At the vdW-DF2 level, trigonal IrTeBr [P3m1] shows an average volume per atom of 28.8 Å³ per atom.

As measured, unstrained AgGaTe2 (I-42d) has a volume of 29.51 Å³/atom (diffraction). At the GGA-PBEsol level, tetragonal silver gallium ditelluride (AgGaTe2) [I-42d] (-1% uniaxial deformation along [110]) shows an average volume per atom of 29.7 Å³ per atom.

According to QSGW, orthorhombic aluminum orthotantalate (AlTaO4) [Cmcm] has a theoretical smallest direct gap of 7.662 eV.

According to HSE, trigonal Cr2SbTe6 [P-31m] has a highest spin moment of any atom of 3.133 μ_B.

According to SG4, trigonal Mg3Hg3Se5Te [P3m1] has a B_0 of 46 GPa.

Experimentally, MoSi2 (C11b, I4/mmm) has a refractive index of 4.744 (single crystal, at 619.9 nm, in the basal plane, ellipsometry). According to r²SCAN, orthorhombic moly disilicide (MoSi2) [Pnma] has a reflectance (589 nm) of 43.95 %, an optical constant n at 589 nm of 4.751, an extinction coefficient k at 589 nm of 0.911, an optical constant n at 193 nm of 2.848 and an extinction coefficient k at 193 nm of 3.603.

According to GGA-PBEsol, tetragonal CaAl2Sb [P4/mmm] (in the unit cell of CaIn2Sb) (remark: doubtful) has an average Fermi velocity of 6.901 10⁵ m/s.

According to DD-r2SCANH, tetragonal ZnAl2SiN4 [I-42m] (in the unit cell of ZnAl2GeN4) has a theoretical band-gap energy of 5.26 eV.

At the MN15-L level, rhombohedral Y2ScInO6 [R-3] shows an optical absorption threshold at 10 per micron of 5.599 eV, a reflectance (589 nm) of 11.11 %, an optical constant n at 589 nm of 2.000, an extinction coefficient k at 589 nm of 0.000, an optical constant n at 193 nm of 2.840 and an extinction coefficient k at 193 nm of 0.761.

According to HLE17, orthorhombic C2H6Cl5TaTe [Cmc21] has a hole effective mass m_h* harmonically averaged over directions of 2.350 m_0.

According to LDA, HfTaSi [P-62m] has a density of states N(E) averaged over approximately E_F ± 0.2 eV of 0.906 states/eV per atom.

At the r2SCAN+D4 level, orthorhombic CuInSbS4 [Imma] shows an average volume per atom of 21.0 Å³ per atom.

At the r²SCAN level, hexagonal W3Co2Al3 [P-62m] ((11-20)-plane biaxial strain: +2.4%, cell clamped out of plane) shows a density of states N(E) averaged over approximately E_F ± 0.2 eV of 0.647 states/eV per atom, an elastic strain energy of 24.24 meV atom⁻¹ and a half-trace of the in-plane stress tensor (compression negative) of 10.74 GPa.

At the PET-OMat-S (machine-learned potential) level, Cu7Fe [I4/mmm] shows a modulus of rigidity (Hill average) of 47.68 GPa, a Hill Young's modulus E_H of 128.6 GPa, a Poisson's ratio from the Hill-averaged bulk and shear moduli of 0.348, a longitudinal acoustic velocity (polycrystalline average) of 4.837 km/s, a polycrystalline shear wave velocity of 2.333 km/s and an elastic Debye temperature θ_D of 342.4 K.

According to GAM, tetragonal IrRu8 [I4/mmm] (in the unit cell of IrCu8) has a density of states N(E) averaged over approximately E_F ± 0.2 eV of 1.006 states/eV per atom.

According to r²SCAN, rhombohedral SnIrF6 [R-3] has a density of states N(E) averaged over approximately E_F ± 0.2 eV of 0.536 states/eV per atom.

According to r2SCAN+rVV10, Pb3Cd2S5 [R3m] has a ρ of 6.320 g/cc, a mean nearest-neighbour (NN) spacing of 2.638 Å, an a-axis length of 4.141 Å, a c lattice constant of 53.45 Å and an average nearest-neighbor distance at the 4-coordinate Cd site of 2.564 Å.

At the MACE-MPA-0 (machine-learned potential) level, orthorhombic RhNiPt2Al4 [Imm2] (remark: doubtful: it relaxed to a cell whose proportions differ from the given one's by over 8%) shows an average volume per atom of 13.8 Å³ per atom.

Experimentally, CrB2 (P6/mmm) has a band gap of 0 eV (a metal, no gap). At the TPSS level, AlB2-type chromium diboride [P6/mmm] shows a theoretical band-gap energy of 0.00 eV.

As measured, unstrained Y2O3 (Ia-3) has a volume of 14.90 Å³/atom (295 K, diffraction). At the GGA-PBEsol level, hexagonal yttrium sesquioxide [P-3m1] (-2% uniaxial deformation along [11-20]) shows an average volume per atom of 13.2 Å³ per atom.

At the HSE level, K5Co2S4Br [I4mm] shows a net magnetic moment μ of 0.00 μ_B/atom.

According to SOGGA, hexagonal Zr4ZnC2Bi [P-6m2] has a reflectance (589 nm) of 48.24 %, an optical constant n at 589 nm of 2.632, an extinction coefficient k at 589 nm of 2.674, an optical constant n at 193 nm of 1.704 and an extinction coefficient k at 193 nm of 2.365.

According to r²SCAN, KLaSn2O6 [P4/mmm] has a m_e* of 0.24 m_0.

At the r2SCAN+D3(BJ) level, hexagonal W3TaSe8 [P-6m2] shows a formation enthalpy of -0.68 eV atom⁻¹.